Calculated properties

2H-NbS2, Ge_S, 25% Ge by SCAN+rVV10 → density of states within about 0.4 eV of the Fermi energy 0.490 states/eV per atom
Zn3HgTe4 in Pmn21, #31 by PBEsol → calculated widest gap in the density of states around E_F 0.682 eV, calculated HOMO-LUMO energy gap ΔE_HL 0.682 eV
VTi4N4 in I4/m, #87 by PBEsol+DMFT → largest local d moment surviving at long times in the paramagnet 0.601 μB, instantaneous d-shell moment (maximum over sites) 1.933 μB
KCN in Cc, #9, (010) slab, 4.4 Å film by HSE12 → calculated band gap 7.37 eV
TiTa2C2 in C2/c, (110) surface, 8.8 Å film by HSE06 → workfunction 3.66 eV
In5Se6 in C2/m, #12, Cd_In (site 2 of 3), 1 in 15 by r2SCAN+D3(BJ)-ATM → density of states within about 0.4 eV of the Fermi energy 0.223 states/eV per atom
CuLa3O6 in P2/m, #10 by PBEsol → formation energy from the elements -2.78 eV per atom
Nb5SeO in Cmmm by r2SCAN+D3(BJ) → mass density 7.536 g cm⁻³, mean nearest-neighbor separation 2.450 angstrom, a 4.525 angstrom, b lattice parameter 24.25 angstrom, length of lattice vector c 4.493 angstrom, average bond length from O to its 6 closest atoms 2.443 angstrom
WTa3O6 in R3, #146 by LDA (remark: doubtful: the cells may differ in a second way, such as a distortion that only some of them made, so their differences needn't come from the stated change) → density of states within about 0.4 eV of the Fermi energy 0.530 states/eV per atom
Sn3GeRuP4 in P1, #1 by PET-OMat-S (machine-learned potential) → G_VRH 49.43 GPa, modulus of elasticity (Hill average) 123.3 GPa, largest normal-mode wavenumber at the simulation cell's Brillouin-zone center 356.4 cm-1, formation energy referenced to the P1 phases of Ge4RuP4 and Sn4RuP4 24.51 meV atom⁻¹, Poisson's ratio ν_H in the Hill approximation 0.247, longitudinal acoustic velocity (polycrystalline average) 5.122 km s⁻¹
Zn3Cd2S2Se3 in Imm2, #44, (100) slab, 6.0 Å film by HSE06 → calculated band gap 2.52 eV
B2 VRu in Pm-3m, Cu substituting for V, 25% Cu by WC → density of states within about 0.4 eV of the Fermi energy 0.988 states/eV per atom
ScZrGa4 in Imm2, Ta substituting for Sc, 25% Ta by rev-vdW-DF2 → density of states within about 0.4 eV of the Fermi energy 0.324 states/eV per atom
HoNa3Cl6 in P21/c, #14, (010) slab, 7.2 Å film by HLE17 → maximum local spin moment 3.648 μB
Mo5Sb4 in I4/m, #87, Sn_Sb, 1 in 12 by r2SCAN+rVV10+SOC (remark: doubtful: it includes the strain energy of another functional's geometry) → substitutional energy 0.17 eV
SnSe5 in C2/m, #12, nanosheet, 2 layers by r2SCAN+D3(BJ) → cleavage energy E_cl 0.35 J/m^2
Sn5TeSe5 in P-1, #2, neutral Se_Sn (site 1 of 3), 33-atom cell, from the pure elements by PBEsol → formation energy 0.97 eV
RhSrBaGe in R3m, #160 by PET-MAD-S 1.6 (machine-learned potential) → elastic modulus C44 2.03 GPa, Poisson's ratio ν_H in the Hill approximation 0.353
Ca4Ag3PdZn2 in C2 by r2SCAN → mass density 5.192 g cm⁻³, mean nearest-neighbor separation 2.810 angstrom, a 10.05 angstrom, b lattice parameter 5.823 angstrom, length of lattice vector c 8.765 angstrom, lattice angle β of the conventional cell 116.0 deg
hexagonal perovskite Nb4Ba5O15, Ga_Nb (3-fold site), 1 in 4 by DSH (remark: doubtful) → calculated widest gap in the density of states around E_F 2.322 eV; vs expt.: undoped Nb4Ba5O15 (P-3m1): band gap 3.59 eV (powder, UV-vis diffuse reflectance)
HgSr2P2 in Cmc21, #36, Sb_P (8-fold site), 1 in 12 by PBEsol+D3 (remark: doubtful: it includes the strain energy of another functional's geometry) → substitutional energy 0.42 eV
Al5As3Sb2 in Imm2, (100) surface, 8.3 Å film by HISS → calculated minimum direct band gap 1.911 eV
GeSi5 in Pmn21, #31 by PET-OMAD-S (machine-learned potential) → formation energy from the elements 0.00 eV per atom
MoHfGe in P31m, #157, neutral Hf_Mo, 27-atom cell by HSE06 → density of states within about 0.4 eV of the Fermi energy 0.570 states/eV per atom
Sn2ZrSc3N2 in P3m1, #156, Ti_Zr, 1 in 4 by HSE06 → density of states within about 0.4 eV of the Fermi energy 0.326 states/eV per atom
Al2Zn2Au5 in C2/m, #12, (010) slab, 8.7 Å film by HSE06 → workfunction 4.72 eV
AlRh3 in P4/mbm, #127, neutral Rh_Al, 32-atom cell, Al-rich by HSE06 (remark: doubtful: it includes the strain energy of another functional's geometry) → formation energy 4.21 eV
MgPd7Te2 in I4/mmm, neutral Pd vacancy (8-fold site), 30-atom cell, from the pure elements by PET-OMat-S (machine-learned potential) → formation energy 0.17 eV
NiPd2Te2 in Ibam, #72, (110) slab, 10.9 Å film by PBEsol → density of states within about 0.2 eV of the Fermi energy 0.577 states/eV per atom
CoLa2Ba2Te2O12 in R-3, #148, neutral V_Te, 38-atom cell by PBEsol → net spin magnetisation per cell 8 μB, maximum local spin moment 2.683 μB
Nb5Ir4Rh in P4/mmm, (101) surface, 5.6 Å film by PET-MAD-S 1.6 (machine-learned potential) → γ_surf 2.92 J/m^2
Cd3Mg3Se2Te4 in P3m1, #156 by HSE06 → calculated widest gap in the density of states around E_F 1.746 eV, calculated HOMO-LUMO energy gap ΔE_HL 1.746 eV